First-principles data

crystal & space group & system & theory & remark & result & expt. \\
\hline
Ba2ZnUO6 & Fm-3m & - & r²SCAN+U & - & volume 14.8 Å³/atom & - \\
Ag$_{2}$Se (silver(I) selenide) & Pnma & - & hybrid DFT (HSE06) & - & calculated band gap 0.28 eV & Ag2Se (β): band gap 0.07 eV \\
CaAgPO$_{4}$(111) & Cmcm & - & DFT (r2SCAN) & may be polar & surface energy 1.06 J/m2 & - \\
La$_{2}$Cu$_{2}$Hg & Cmmm & - & DFT (r2SCAN) & - & formation energy -0.34 eV/atom & - \\
Fe$_{8}$Ir & I4/mmm & u: 0.0, j: 0.0, double counting: fixed, kelvin: 600, wavelength: 248 & r²SCAN+DMFT at 600 K with U = 0 eV, J = 0 eV and a fixed double counting & - & paramagnet's gap in DMFT's optics 0.0 eV; reflectance at 248 nm by DMFT 57 %; absorption coefficient at 248 nm by DMFT 117.2 per μm; weight of the conductivity under 0.5 eV by DMFT, as a share of the bands' 100 %; solar absorptance of a metal's flat surface by DMFT 27 %; daylight transmittance of a metal's 10 nm film by DMFT 12 % & - \\
Co$_{2}$Ga$_{2}$Ge & P$\bar{3}$m1 & - & DFT (r2SCAN) & - & formation energy -0.15 eV/atom & - \\
HfNbC2 & I41/amd & - & r²SCAN, with independent particles & - & film's extinction coefficient k at 365 nm 1.84; film's refractive index n at 365 nm 3.50 & - \\
Cs$_{3}$Mo$_{2}$O$_{7}$Br & P6$_{3}$/mmc & - & DFT (r2SCAN) & - & bulk modulus 23 GPa & - \\
α-SrSiO3 & C2/c & - & hybrid DFT (HSE06) & - & static dielectric constant 7.5 & static permittivity 7 (approximate value) \\
Tm$_{4}$Os$_{7}$Ge$_{6}$ & Im$\bar{3}$m & - & DFT (r2SCAN) & 4f moments left out & net magnetic moment 0.00 μB/atom & - \\
ScSi$_{2}$ (scandium disilicide) & Cmmm & (170)-oriented surface & DFT (r2SCAN) & - & surface energy 0.88 J/m2 & - \\
In$_{2}$Ga$_{3}$As$_{3}$S$_{3}$(121) & Pmm2 & - & DFT (r2SCAN) & - & surface energy 0.65 J/m2 & - \\
Ba$_{8}$Rh$_{2}$H(201) & C2/m & - & r²SCAN+rVV10 & - & surface energy 0.36 J/m2 & - \\
DySbTe$_{3}$ & R3m & - & r²SCAN+rVV10 & - & volume 33.2 Å³/atom & - \\
LaSF & P4/nmm & - & hybrid DFT (HSE06) & - & calculated band gap 2.39 eV & band gap 2.8 eV (optical absorption edge) \\
Pt$_{2}$NiGe & P4/mmm & - & DFT (r2SCAN) & - & density 15.61 g/cm³; energy above competing phases 61 meV/atom; cohesive energy 5.24 eV/atom; states at Fermi level 0.25 per eV per atom & - \\